According to HSEsol, Hf3Pt3Sb4 (hafnium platinum antimonide) (space group I-43d, No. 220) has a theoretical direct gap Eg^dir of 1.53 eV, a theoretical Eg (with SOC) of 1.15 eV, a crystallographic density Dx of 13.26 g/cc and an energy relative to the most stable decomposition products of 46 meV/atom. At the r²SCAN+U level, Ba2CeTcO6 (barium cerium technetium oxide) (space group Fm-3m, No. 225) shows a crystallographic density Dx of 6.64 g/cc and an energy relative to the most stable decomposition products of -10 meV/atom. According to r²SCAN, Zn23GaCr7TaN32 (space group Cm, No. 8) has a formation energy of -0.32 eV/atom. According to r²SCAN+rVV10, a neutral S vacancy in Ba7PoS6 (space group R-3) has a net moment change per monovacancy (ΔM_vac) of 1 μ_B. At the r²SCAN level, the (100) surface of B5C2N5 (space group Cm) shows a surface energy σ of 0.06 J/m2. At the r²SCANh level, CaGa25SnAs27 (calcium gallium tin arsenide) (space group R3m, No. 160) shows a formation energy of -0.46 eV/atom. At the r²SCAN+rVV10 level, La2CoZnB (lanthanum cobalt zinc boride) (space group P4/nmm, No. 129) shows an average volume per atom of 20.1 Å³ per atom. According to r²SCAN, HfPd2Cu (space group I4/mmm) has an average volume per atom of 15.2 Å³ per atom. At the r²SCAN+rVV10 level, the As2SeS2(1 0 0) surface (space group P21/c, No. 14) shows a surface energy σ of 0.17 J/m2. At the HSE06+D3 level, CdAlSbSe (space group R3m, No. 160) shows an average volume per atom of 27.8 Å³ per atom. At the r²SCAN+rVV10 level, KHC2O (space group P-1) shows a net magnetic moment μ of 0.00 Bohr magnetons per atom. At the r²SCAN+rVV10 level, the KBaHgS2F(1 0 3) surface (space group Pmmn, No. 59) shows a surface energy σ of 0.30 J/m2. According to r²SCAN+U, LiVO3 (lithium metavanadate) (space group P21/c, No. 14) has an average volume per atom of 11.7 Å³ per atom. At the r²SCAN level, Mg2FeTi3N6 (magnesium iron titanium nitride) (space group P2/m, No. 10) shows a shear modulus of elasticity of 156 GPa and a Young's modulus of 379 GPa. At the r²SCAN level, Ba11Au12Bi12 intermetallic (space group P6322, No. 182) (remark: with spin-orbit coupling) shows an energy relative to the most stable decomposition products of 31 meV/atom. At the r²SCAN level, SmPtAl intermetallic (space group Pnma, No. 62) shows an average volume per atom of 20.3 Å³ per atom. At the r²SCAN level, Sr2HgTeO6 (space group P21/c, No. 14) shows a net magnetic moment μ of 0.00 Bohr magnetons per atom. According to HSE, Cs2LiY4CuTa8O28 (space group P2, No. 3) has a theoretical E_gap of 3.23 eV. At the r²SCAN level, a neutral oxygen monovacancy (VO) in Ba3ZnTa2O9 (barium zinc tantalate) (space group P-3m1, No. 164) (under oxygen-rich conditions) shows an energy of formation of 6.09 eV. According to r²SCAN+rVV10, the (01-18) facet of Cs4Au3 intermetallic (space group R-3m, No. 166) has a surface energy σ of 0.16 J/m2. According to r²SCAN+rVV10, W3SbSe5 (space group Cm) has a formation energy of -0.38 eV/atom. At the r²SCAN level, a dilute Cu solute in ScHf2NbC3N (space group R3m) shows a Cu solution enthalpy of 2.86 eV, a dissolution energy of copper at saturation of 2.86 eV, a ΔV per Cu atom of 8.9 Å^3 and a ΔH_sol(saturation) − ΔH_sol(elemental reference) of 0.00 eV. At the HSE level, Y2SiO5 (yttrium orthosilicate) (space group P21/c, No. 14) shows a theoretical direct gap Eg^dir of 6.70 eV. Experimentally, Y2SiO5 (C2/c) has an optical gap of 6.69 eV (8 K). At the r²SCAN level, Eu2HfN3 (europium hafnium nitride) (space group P-3m1, No. 164) shows a formation energy of -1.54 eV/atom.